First-principles data

| crystal | symmetry | case | experiment | theory | remark | result |
|---|---|---|---|---|---|---|
| rock salt AgCl(001) | Fm-3m | 8.2 Å slab | AgCl (Fm-3m): ionisation energy = 6 eV (photoemission threshold) | WC | - | E_vac − E_VBM 5.39 eV |
| YFeNiSi2 | I-4m2 | - | - | DFT (PBEsol) | - | B0 155 GPa |
| ordered AlSe0.75S0.25 | P3m1 | Sn_{Al} (site 2 of 4), 1-in-16 replacement | - | r2SCAN+D3(BJ) | - | lattice parameter a 3.703 Å; unit-cell parameter c 16.29 Å; avg. dopant–NN distance (4 neighbors) 2.632 Å; relative change in mean atomic volume 0.366 % |
| Cd3Se2Te | P3m1 | V_{Te}^{0} (site 2 of 2), pure-element reservoirs, 36-atom supercell | - | MACE-MPA-0 (machine-learned potential) | - | E_f 2.41 eV |
| ordered Ta0.5Nb0.5C | Pmma | Pb_{Nb}, 1-in-8 replacement | - | DFT (PBEsol) | - | ΔE_sub 7.88 eV |
| Sb2Ti | I4/mcm | Zr_{Ti}, 1-in-8 replacement | - | WC | doubtful: it includes the strain energy of another functional's geometry | ΔE_sub -0.34 eV |
| α-SnSe | Pnma | - | a = 11.507, b = 4.155, c = 4.447 Å (orthorhombic GeSe-type, Pnma setting, powder diffraction, on the paper's own axes), density = 6.179 g/cm³ (orthorhombic, 300 K) | r2SCAN+rVV10 | - | lattice parameter a 11.60 Å; cell parameter along the b axis 4.131 Å; unit-cell parameter c 4.568 Å; density ρ 5.997 g/cc; average nearest-neighbor distance ⟨dNN⟩ 2.755 Å; mean layer spacing 5.802 Å |
| AlCuInNi | I4/mmm | - | - | r2SCAN meta-GGA | - | computed Eg 0.00 eV |
| Zn2NCl | R3m | sheet, 1 layer | - | DFT-LDA | doubtful | electron affinity (EA) 3.98 eV |
| ordered W0.5Mo0.5Se2 | C2/m | 2D sheet, 1-layer slab | - | optB88-vdW | - | electron affinity (EA) 3.84 eV |
| Ta3Cr2NbC6 | Pmm2 | - | - | DFT-LDA | doubtful | magnetization M 0.33 Bohr magnetons per atom |
| breithauptite (NiSb) | - | (10-10)-oriented surface, 10.2 Å slab | - | DFT (PBEsol) | - | workfunction 4.52 eV |